First-principles data

1. AgZnInTe3 (Cm): r2SCAN r2SCAN-BTE κ_l ∥ a at room temperature 2.50 W m⁻¹ K⁻¹, κ_lat,b (300 K, BTE, r2SCAN) 2.86 W m⁻¹ K⁻¹, lattice thermal conductivity along [001] at room temperature obtained by solving the BTE with r2SCAN force constants 2.31 W m⁻¹ K⁻¹, mean free path above which phonons carry half of the heat at room temperature (Boltzmann transport, r²SCAN) 110.6 nm, Tr(κ_L)/3 of the isotopically pure material at room temperature (BTE, r2SCAN functional) 2.59 W m⁻¹ K⁻¹, τ_4ph⁻¹/τ_tot⁻¹ for heat-carrying modes (r2SCAN-BTE, T = 300 K) 25.1 %
2. La6In11NbO28 (C2, #5): r2SCAN crystallographic density D_x 6.32 g/cm^3, E_compound − E_competing phases 122 meV atom⁻¹, cohesive energy (E_coh) 5.41 eV per atom
3. Ca3ZnS4 (P-43m, #215): r2SCAN r2SCAN-BTE κ_l ∥ a at room temperature 5.53 W m⁻¹ K⁻¹, κ_lat,b (300 K, BTE, r2SCAN) 5.53 W m⁻¹ K⁻¹, lattice thermal conductivity along [001] at room temperature obtained by solving the BTE with r2SCAN force constants 5.53 W m⁻¹ K⁻¹, mean free path above which phonons carry half of the heat at room temperature (Boltzmann transport, r²SCAN) 19.1 nm, Tr(κ_L)/3 of the isotopically pure material at room temperature (BTE, r2SCAN functional) 5.60 W m⁻¹ K⁻¹, τ_4ph⁻¹/τ_tot⁻¹ for heat-carrying modes (r2SCAN-BTE, T = 300 K) 9.0 %
4. Zn2SiS4 (I-4), temperature: 600, bands: hse06, carriers: holes, doping: 19: AMSET without the carriers' screening of phonons (r2SCAN's bands fitted to HSE06's, with spin-orbit coupling) μ_h (AMSET, 600 K) 5 cm²/Vs, AMSET hole mobility along the second-best axis at 600 K 7 cm²/Vs, ratio of POP to total scattering rate for holes in the pristine crystal at T = 600 K 95 %, Fröhlich scattering rate for holes in the pristine material at 600 K 270.9 per ps, AMSET carrier mobility at a p-type doping level of 10¹⁹ cm⁻³ and T = 600 K 4 cm²/Vs, σ (p = 10¹⁹ cm⁻³, 600 K, AMSET) 6 S/cm
5. Hg2ZnS3 (Cmc21): r2SCAN crystallographic density D_x 6.60 g/cm^3, E_compound − E_competing phases 28 meV atom⁻¹, cohesive energy (E_coh) 2.32 eV per atom
6. ZnZrNb2O8 (P2, #3): HSE06 lattice thermal conductivity κ_a at room temperature (Boltzmann transport, HSE06 hybrid functional) 3.40 W m⁻¹ K⁻¹, HSE06 phonon thermal conductivity in the b direction at room temperature from Boltzmann transport theory 2.22 W m⁻¹ K⁻¹, κ_L along c at room temperature (HSE06, phonon BTE) 4.47 W m⁻¹ K⁻¹, phonon mean free path at which the normalized cumulative κ_L reaches 0.5 (BTE with HSE06, T = 300 K) 15.7 nm, average isotopically pure lattice thermal conductivity at room temperature (BTE, HSE06) 3.38 W m⁻¹ K⁻¹, Γ_4ph/Γ_total of heat-carrying modes (300 K, BTE, HSE06) 9.3 %
7. telluronevskite (Bi3TeSe2): HSE06 total magnetic moment per atom 0.00 μ_B/atom
8. Gd6WO12 (R-3, #148): HSE06, of the electrons alone, at long wavelengths real part of the refractive index 2.030, birefringence 0.050
9. brannerite-type MgV2O6 (C2/m): r2SCAN+U formation energy from the elements -2.54 eV per atom; vs expt.: formation enthalpy = -2200 kJ/mol (298 K, Kubaschewski's thermochemical tables)
10. UFeSi (Pnma, #62): r2SCAN (remark: the magnetic order is undecided) total magnetic moment per atom 0.18 μ_B/atom
11. NbTe3 (Cmcm, #63): optB86b-vdW formation energy from the elements -0.38 eV per atom
12. Sn4P3 (tetratin triphosphide) (R-3m, #166): anisotropic Eliashberg theory in r2SCAN anisotropic Migdal–Eliashberg critical temperature T_c calculated with r²SCAN 0.6 K
13. CaGe3Se4 (Pm, #6): r2SCAN ε_∞ (r2SCAN) 15.15
14. InSb2Te4 (R-3m, #166): PBEsol with the coupling to phonons linear specific heat coefficient 17.36 mJ/(mol K²)
15. Li2ZrCl6 (lithium zirconium chloride) (P-31m, #162): r2SCAN cell volume per atom 21.9 Å³/atom
16. Tb2Co3Ge5 (Ibam): PBEsol (remark: 4f moments left out; the magnetic order is undecided) max. atomic moment 0.46 Bohr magnetons, magnetisation μ_0M 0.04 T, magnitude of the spin polarisation of the Fermi-level density of states 6 %, min(E_non-FM) − E_FM 1 meV per magnetic atom
17. ZrSnO4 (Cmmm, #65): PBE0 calculated E_g^dir 4.71 eV, calculated energy gap including spin-orbit interaction 4.71 eV, crystallographic density D_x 6.10 g/cm^3, E_compound − E_competing phases 35 meV atom⁻¹
18. Ba8Y4CuW3O24 (I4/mmm): r2SCAN+U with independent particles and r2SCAN+U's gap, at long wavelengths Δn(ω→0) in the IPA 0.033, long-wavelength refractive index (IPA) 2.17
19. FeCoSi2 (P21, #4): r2SCAN visible light transmittance of a film 10 nm thick 26 %, plasmonic figure of merit −ε′/ε″ at 633 nm 0.00, optical reflectivity at a wavelength of 633 nm 43 %, absolute reflectance anisotropy between polarizations at 633 nm 2 points, mean interband contribution to Im ε between 800 and 2500 nm 20.0, spectrally averaged (700–1350 nm) volume-normalised absorption of a small nanosphere in water 4.0 μm² per μm³
20. HgCd4Te5 (I-4, #82), (1 3 0)-oriented surface: r2SCAN specific surface energy 0.32 J/m2
21. Bi4GeS4 (P-3m1, #164): r2SCAN+D4 visible light transmittance of a film 10 nm thick 22 %, bandwidth of hyperbolic dispersion 0.00 eV, CIE 1976 a,b chroma 5, CIELAB lightness 75, a* -3, b* value -4
22. Dy2CdTe4 (Fd-3m, #227), (2 1 0)-oriented surface: r2SCAN+rVV10 specific surface energy 0.65 J/m2
23. As2S2O9 (P21/c, #14): AMSET (on r2SCAN's bands) electron drift mobility in the photodiode 1.6 cm²/Vs, photodiode hole mobility μ_h 0.6 cm²/Vs
24. La2CrO6 (C2/c, #15), temperature: 300, mass of: Cr, mass: 32.1: Boltzmann equation in the hybrid HSE06, with Cr's mass set to 32.1 wave-like tunneling fraction of κ_L at room temperature from the HSE06 Boltzmann transport equation with one element's atomic mass altered 21.63 %, relative contribution of four-phonon processes to the scattering of heat-carrying modes at room temperature, from the HSE06 Boltzmann transport equation with the atomic mass of one element modified 19.9 %, MFP above which phonons carry half of the heat at room temperature (HSE06 Boltzmann transport, mass of one element altered) 6.5 nm, κ_lat(300 K) along the a axis from the BTE with HSE06 force constants and mass substitution on one element 1.22 W m⁻¹ K⁻¹, lattice thermal conductivity along the b axis at room temperature from the Boltzmann transport equation in HSE06 with the atomic mass of one element changed 2.16 W m⁻¹ K⁻¹, lattice thermal conductivity along the c axis at room temperature (BTE, HSE06) with the atomic mass of one element altered 2.31 W m⁻¹ K⁻¹